SnGe2C4Si (space group I-42m)
functional: DFT-HSE06
calculated band gap: 2.25 eV

Cs2HfF4Br2 (space group C2/m, monoclinic), ε_biax = +3% in the (001) plane, all other strains zero
functional: DFT-HSE06
calculated band gap: 6.17 eV

C3S8 (space group P-1, triclinic)
functional: rVV10
calculated band gap: 1.24 eV

Ba2PBr (space group R-3m, rhombohedral)
functional: PBEsol+D3(BJ)
calculated band gap: 1.19 eV

magnesium mercury beryllium sulfide (MgHg2Be2S5) (space group I-4m2, tetragonal), using the MgHg2Be2Se5 cell parameters
functional: DFT-HSE06
calculated band gap: 1.93 eV

InTa3Bi5 (space group P6/mmm)
functional: M06-SX
calculated band gap: 0.00 eV

V2SSe3 (space group Pmm2, orthorhombic), using the Mo2SSe3 cell parameters
functional: EV93
remark: doubtful: so small a gap may close between the k-points
calculated band gap: 0.07 eV

Co3Ni (space group R-3m)
functional: LDA+SOC
calculated band gap: 0.00 eV

niobium titanium selenide (NbTiSe4) (space group Cmmm, orthorhombic)
functional: GFN1-xTB (tight binding)
calculated band gap: 0.00 eV

HRhS2 (space group Pmn21, orthorhombic), ε_biax = +1.6% in the (010) plane, all other strains zero
functional: sX-LDA
remark: doubtful: the k-points may have missed a band edge, or a crossing of bands
calculated band gap: 1.34 eV

AuInGeSe2S2 (space group C2, monoclinic), under uniaxial strain of +1.6% in the [100] direction
functional: PBEsol0
calculated band gap: 2.30 eV

ScPd (space group Cmmm)
functional: DFT-HSE06
calculated band gap: 0.00 eV
observed: ScPd (CsCl type, Pm-3m): band gap 0 eV (a metal, no gap)

Mg3LiHg2 (space group P4/mmm)
functional: PBEsol+D3(BJ)
calculated band gap: 0.00 eV

In2PAs (space group P-6m2, hexagonal)
functional: DFT-r2SCAN
calculated band gap: 0.00 eV

cadmium lead sulfide (CdPb4S5) (space group I4/mmm, tetragonal)
functional: HSEsol
calculated band gap: 1.14 eV

Al4NP2As (space group Pmm2, orthorhombic)
functional: DFT-HSE06
remark: doubtful
calculated band gap: 0.33 eV

lanthanum scandium aluminum oxide (LaScAl2O6) (space group P-3m1, trigonal), under uniaxial strain of +1% in the [11-20] direction
functional: PBE0
calculated band gap: 5.84 eV

zinc lanthanum manganese oxide (ZnLa2MnO6) (space group R-3, rhombohedral)
functional: optPBE-vdW
calculated band gap: 1.75 eV

calcium tantalum oxide (CaTa2O6) (space group P4/mmm, tetragonal)
functional: DFT-HSE06
calculated band gap: 3.53 eV
observed: CaTa2O6 (phase not stated): band gap 4.0 eV

Sc2AlB2N5 (space group R3m, rhombohedral), at 1.5 GPa
functional: SCAN
calculated band gap: 0.00 eV

potassium lanthanum niobium oxide (KLa2NbO6) (space group C2/m, monoclinic)
functional: MS-PBEl
calculated band gap: 4.20 eV

K2SrNb2O7 (space group I4/mmm)
functional: DFT (LDA)
calculated band gap: 1.47 eV

silver lithium iridium hydride (AgLi2IrH6) (space group P-3m1, trigonal), under biaxial strain of +0.5% in the (0001) plane
functional: DFT-r2SCAN
calculated band gap: 2.28 eV

B1 TlCl, under biaxial strain of +1% in the (110) plane
functional: GAM
calculated band gap: 2.62 eV
observed: unstrained TlCl (Pm-3m): band gap 3.2 eV (single crystal, luminescence excitation spectra)

WTeO6 (space group Cmmm, orthorhombic), under biaxial strain of -1.6% in the (100) plane
functional: PBE0@PBE
calculated band gap: 3.83 eV

Fe2NiRhGe8 (space group Immm)
functional: PBEsol+DMFT
calculated band gap: 0.00 eV

zinc lead oxide (ZnPb3O4) (space group Amm2, orthorhombic)
functional: GW (G0W0 from r2SCAN)
calculated band gap: 1.01 eV

SiTe (space group P63mc, hexagonal)
functional: DFT-r2SCAN
calculated band gap: 0.00 eV
observed: SiTe (amorphous): optical gap 1.24 eV (mobility edge to mobility edge transition, pump-probe reflectivity)

lutetium tungsten oxide (Lu6WO12) (space group R-3, rhombohedral)
functional: DFT-HSE06
calculated band gap: 4.44 eV

BaCrO4 (space group I41/a), -1% uniaxial strain along [100]
functional: PBEsol+U
calculated band gap: 2.67 eV
observed: unstrained BaCrO4 (Pnma): band gap 2.6 eV

SnGe4Se5 (space group Immm, orthorhombic), under uniaxial strain of -2% in the [001] direction
functional: DFT-r2SCAN
calculated band gap: 0.00 eV

NiCo3Ge3Si (space group R3, rhombohedral)
functional: DFT-r2SCAN
calculated band gap: 0.00 eV